orthorhombic MnFeNi2 [Pmmm], -2% isotropic strain within the (001) plane; PBEsol; atomic volume: 11 Å3/atom
orthorhombic AgThCuS3 [Cmcm]; r2SCAN+D4+SOC (remark: doubtful: it includes the strain energy of another functional's geometry); enthalpy of formation: -1.2 eV per atom
MgMn2Se3 [Cmcm]; BLYP; computed VBM–CBM gap: 0.5 eV
tetragonal Pt4CuAl10 [I4/mmm], +2.4% axial strain in the [110] direction; EAM (force field); atomic volume: 17 Å3/atom
PbSe, nanosheet; r2SCAN; CBM depth below vacuum: 3.0 eV
orthorhombic In3Na5O4 [Pmm2], +1% axial strain in the [010] direction; revPBE (remark: doubtful); density of states within about 0.4 eV of the Fermi energy: 0.126 states/eV per atom
cubic Ru [Fm-3m]; r2SCAN; elastic stiffness constant C44: 268.6 GPa; Voigt-Reuss-Hill Poisson ratio ν_VRH: 0.247; longitudinal wave velocity of the polycrystalline aggregate: 6.997 km s⁻¹; polycrystalline transverse sound velocity: 4.056 km s⁻¹; Debye temperature from elastic wave velocities: 562.0 K [experimental value: Ru (P63/mmc): longitudinal speed of sound = 6728 m/s (polycrystal, 293 K), Debye temperature = 600 K (0 K); Ru (hcp, P63/mmc): Poisson's ratio = 0.25, transverse speed of sound = 3740 m/s]
hexagonal MgRh6P4 [P-6m2]; PBEsol; enthalpy of formation: -0.8 eV per atom
rhombohedral CdZnSi2O6 [R3]; MACE-MPA-0 (machine-learned potential); lowest ω_opt(Γ) (< 0 if imaginary): 82.87 1/cm
tetragonal AuTlTe2 [I-4m2]; r2SCAN; enthalpy of formation: 0.0 eV per atom
hexagonal InGa2As3 [P63mc]; GFN1-xTB (tight binding); elastic stiffness constant C44: 18.65 GPa; Voigt-Reuss-Hill Poisson ratio ν_VRH: 0.318; empirical-model Hv: 3.731 GPa; longitudinal wave velocity of the polycrystalline aggregate: 4.135 km s⁻¹; polycrystalline transverse sound velocity: 2.137 km s⁻¹; Debye temperature from elastic wave velocities: 245.2 K
face-centered cubic Au; r2SCAN; elastic stiffness constant C44: 26.35 GPa; Voigt-Reuss-Hill Poisson ratio ν_VRH: 0.443; longitudinal wave velocity of the polycrystalline aggregate: 3.115 km s⁻¹; polycrystalline transverse sound velocity: 0.999 km s⁻¹; Debye temperature from elastic wave velocities: 130.2 K [experimental value: C44 = 42 GPa (cubic, single crystal, 296.5 K), Poisson's ratio = 0.42 (fcc, as drawn), longitudinal speed of sound = 3.24 km/s (polycrystal, 295 K), transverse speed of sound = 1200 m/s (293 K, hard-drawn), Debye temperature = 170 K (3-layer polytype, calorimetric, Debye curve fitted where Cm = half of 3R)]
cubic Sr2FeH6 [Fm-3m]; PBEsol; lowest ω_opt(Γ) (< 0 if imaginary): 140.5 1/cm
orthorhombic MgZnF4 [Cmmm], -1.6% axial strain in the [010] direction; LDA; computed VBM–CBM gap: 4.9 eV
trigonal Pb3SrNb2O9 [P-3m1]; PBEsol (remark: doubtful); hole effective mass m_h* harmonically averaged over directions: 0.611 m_e
LiFe6Ga4 [R-3m]; PBEsol; density of states within about 0.4 eV of the Fermi energy: 0.580 states/eV per atom; spin polarisation of the electronic states near the Fermi level: -32.60 %; highest spin magnetic moment among all atomic sites: 1.970 Bohr magnetons
tetragonal HgClI [P-4m2], under +1.5% shear between [100] and [001]; HSE06@PBE; computed VBM–CBM gap: 1.6 eV
tetragonal CoSn3 [P42/mnm]; TPSS; density of states within about 0.4 eV of the Fermi energy: 0.897 states/eV per atom; spin polarisation of the electronic states near the Fermi level: -32.69 %; highest spin magnetic moment among all atomic sites: 0.820 Bohr magnetons
tetragonal Th2SbO2I [P4mm]; PBEsol; Hill-averaged shear modulus G_H: 54.71 GPa; modulus of elasticity (Hill average): 132.8 GPa; elastic stiffness constant C11: 156.9 GPa; elastic stiffness constant C12: 60.59 GPa; elastic stiffness constant C13: 51.18 GPa; elastic stiffness constant C33: 88.08 GPa
orthorhombic BaTiO3 [Amm2]; WC; enthalpy of formation: -3.2 eV per atom [experimental value: BaTiO3 (P4mm): formation enthalpy = -1660 kJ/mol (298 K, Barin's thermochemical tables)]
tetragonal BaSrHf2O6 [P4/mmm], -2.4% axial strain in the [001] direction; PBEsol; effective mass of electrons: 0.45 m_e
scotlandite (PbSO3); r2SCAN; atomic volume: 15 Å3/atom [experimental value: volume = 14.77 Å³/atom (diffraction)]
Li3Fe3PdO8 [R-3m], -1.6% biaxial strain in the (0001) plane; r2SCAN; net magnetization: 1.0 μB per atom
trigonal RbAgI2 [P-3m1]; PBE; effective mass of electrons: 0.25 m_e